monoclinic Ga2S3 (space group Cc), temperature: 300 / Boltzmann equation in the hybrid HSE06 / mean phonon thermal conductivity at room temperature from Boltzmann transport with the HSE06 hybrid functional 7.59 W m-1 K-1 / smallest eigenvalue of κ$_{lat}$ (HSE06, phonon BTE, T = 300 K) 6.05 W m-1 K-1 / max/min LTC anisotropy at room temperature (DFT-HSE06 + BTE) 1.68 / phonon ⟨Γ/ω⟩ at room temperature (HSE06, BTE) 1.12 % / relative weight of the Wigner coherence term in κ$_{lat}$ at room temperature (BTE with the HSE06 hybrid functional) 1.30 %
copper antimony disulfide (space group Pnma), temperature: 300 / Boltzmann equation in the hybrid HSE06+D3 / mean phonon thermal conductivity at room temperature from Boltzmann transport with the HSE06 hybrid functional 4.29 W m-1 K-1 / smallest eigenvalue of κ$_{lat}$ (HSE06, phonon BTE, T = 300 K) 2.62 W m-1 K-1 / max/min LTC anisotropy at room temperature (DFT-HSE06 + BTE) 2.32 / phonon ⟨Γ/ω⟩ at room temperature (HSE06, BTE) 3.40 % / relative weight of the Wigner coherence term in κ$_{lat}$ at room temperature (BTE with the HSE06 hybrid functional) 4.00 %; vs measured: thermal conductivity = 1.5 W/(m K) (300 K)
lanthanum orthoantimonate (space group Pbcn), temperature: 300 / Boltzmann equation in the hybrid HSE06 / mean phonon thermal conductivity at room temperature from Boltzmann transport with the HSE06 hybrid functional 3.52 W m-1 K-1 / smallest eigenvalue of κ$_{lat}$ (HSE06, phonon BTE, T = 300 K) 2.44 W m-1 K-1 / max/min LTC anisotropy at room temperature (DFT-HSE06 + BTE) 1.74 / phonon ⟨Γ/ω⟩ at room temperature (HSE06, BTE) 1.73 % / relative weight of the Wigner coherence term in κ$_{lat}$ at room temperature (BTE with the HSE06 hybrid functional) 9.68 %
double perovskite barium manganese tungstate, temperature: 300 / Boltzmann equation in the hybrid HSE06 (remark: without scattering by spins) / mean phonon thermal conductivity at room temperature from Boltzmann transport with the HSE06 hybrid functional 3.79 W m-1 K-1 / smallest eigenvalue of κ$_{lat}$ (HSE06, phonon BTE, T = 300 K) 3.79 W m-1 K-1 / max/min LTC anisotropy at room temperature (DFT-HSE06 + BTE) 1.00